compound, space group, system, experiment, theory, remark, result
Cu4Hg4As3P, "I4mm, tetragonal", -, -, HISS, -, volume per atom 18.0 Å³/atom
Pb2SeTe, "P-3m1, trigonal", -, "PbSe0.5Te0.5 (alloy, Fm-3m): band gap 0.3 eV (300 K, optical gap)", PBEsol, -, calculated bandgap energy 0.85 eV
TaW2B6, R-3m, -0.5% uniaxial strain along [11-20], -, r²SCAN+SOC, -, volume per atom 8.9 Å³/atom
RhIr2V, "P4/mmm, tetragonal", -1% biaxial strain in the (110) plane, -, HSE06, -, mean density of states in a window of roughly ±0.2 eV centred on E_F 0.332 states/eV per atom; mean Fermi speed 6.789 10⁵ m/s; strain energy 6.396 meV atom⁻¹; avg. in-plane stress (+ = tension) -7.813 GPa
Ti2Sn, P63/mmc, at 4 GPa, Ti2Sn (P63/mmc) at ambient pressure: volume 17.81 Å³/atom (diffraction), PET-MAD-S 1.6 (machine-learned potential), -, volume per atom 17.6 Å³/atom
Ta3CdB8, "P6/mmm, hexagonal", -, -, PBEsol, doubtful: the cell is unstable against strain in DFT, elastic modulus C11 537.0 GPa; elastic modulus C12 88.00 GPa; elastic modulus C13 80.01 GPa; elastic modulus C33 142.7 GPa; elastic modulus C44 -18.54 GPa
HgP2, "P63/mmc, hexagonal", -, -, WC, -, mean density of states in a window of roughly ±0.2 eV centred on E_F 0.140 states/eV per atom
HfN2O6F2, "P-3m1, trigonal", -, -, LDA, -, calculated bandgap energy 2.96 eV